DFT results

We ran HISS on TiNiCuAl (P6₃mc, no. 186) and found that its mean atomic volume is 13.3 Å^3/atom.
We ran SCAN+rVV10 on CoPt₂NiSi₂ (R3m, no. 160) and found that its mean atomic volume is 13.2 Å^3/atom.
When greenockite (CdS) is calculated with r²SCAN+D3(BJ), the mean atomic volume is 25.0 Å^3/atom. In experiments on it, the volume is 25.12 Å³/atom (diffraction).
We ran rVV10 on BiSb3S6 (Cm) (at 1.5 GPa) and found that its mean atomic volume is 25.3 Å^3/atom.
When Be₂Zn₃Se₄Te (R3m, no. 160) (-2% biaxial strain parallel to (112̄0)) is calculated with r2SCAN meta-GGA, the mean atomic volume is 21.1 Å^3/atom.
We ran MACE-MPA-0 (machine-learned potential) on CrFe₄Pd (F4̄3m, no. 216) and found that its mean atomic volume is 12.6 Å^3/atom.
When Pt₂IrGe (Fmmm, no. 69) is calculated with r2SCAN meta-GGA, the mean atomic volume is 14.9 Å^3/atom.
When Ba2Co2OSe2F2 (I4/mmm) is calculated with r2SCAN meta-GGA, the mean atomic volume is 18.7 Å^3/atom.
We ran PET-OMAD-S (machine-learned potential) on In₄Sn (C2/m, no. 12) (remark: doubtful) and found that its mean atomic volume is 25.8 Å^3/atom.
When Ti2VMoN2 (Imm2) is calculated with r2SCAN meta-GGA, the mean atomic volume is 11.9 Å^3/atom.
We ran SG4 on MoTa₂NbC₄ (Pmmm, no. 47) and found that its mean atomic volume is 10.7 Å^3/atom.
When Be₂Zn₃SSe₄ (R3m, no. 160) (at 6 gigapascals) is calculated with DFT (PBEsol), the mean atomic volume is 18.2 Å^3/atom.
When Ca₂Rh (I4/mmm, no. 139) is calculated with optB88-vdW, the mean atomic volume is 25.9 Å^3/atom.
We ran PET-OMAD-S (machine-learned potential) on ZnIn₄N₄S (R3m, no. 160) (+1% biaxial strain parallel to (0001)) and found that its mean atomic volume is 16.4 Å^3/atom.
When RbPbBr₃ (Pnma, no. 62) is calculated with r2SCAN meta-GGA, the mean atomic volume is 36.1 Å^3/atom.
When Sr2SiS4 (P21/m) is calculated with DFT (PBEsol), the mean atomic volume is 23.7 Å^3/atom.
We ran PET-OMat-S (machine-learned potential) on V₂Ru₃ (I4/mmm, no. 139) and found that its mean atomic volume is 13.9 Å^3/atom.
We ran HSE06 hybrid DFT on ordered ZnS₀.₅Te₀.₅ (P3m1, no. 156) (under uniaxial strain of +1% in the [112̄0] direction) and found that its mean atomic volume is 24.5 Å^3/atom.
When SrHfPdAs₂ (I4̄m2, no. 119) is calculated with PET-OMat-S (machine-learned potential), the mean atomic volume is 23.2 Å^3/atom.
When ordered Sc₀.₅Ga₀.₅N (P3m1, no. 156) is calculated with DFT-LDA, the mean atomic volume is 12.5 Å^3/atom.
When Pd2AlGa (P4/mmm) is calculated with MACE-MPA-0 (machine-learned potential), the mean atomic volume is 14.6 Å^3/atom.
We ran DFT (PBEsol) on MoZn₃ (P4/mmm, no. 123) and found that its mean atomic volume is 14.1 Å^3/atom.
When Sr₂AgP (R3̄m, no. 166) is calculated with TM, the mean atomic volume is 32.0 Å^3/atom.
We ran DFT (PBEsol) on Sc₆In₄GaSn (I4/mmm, no. 139) and found that its mean atomic volume is 21.0 Å^3/atom.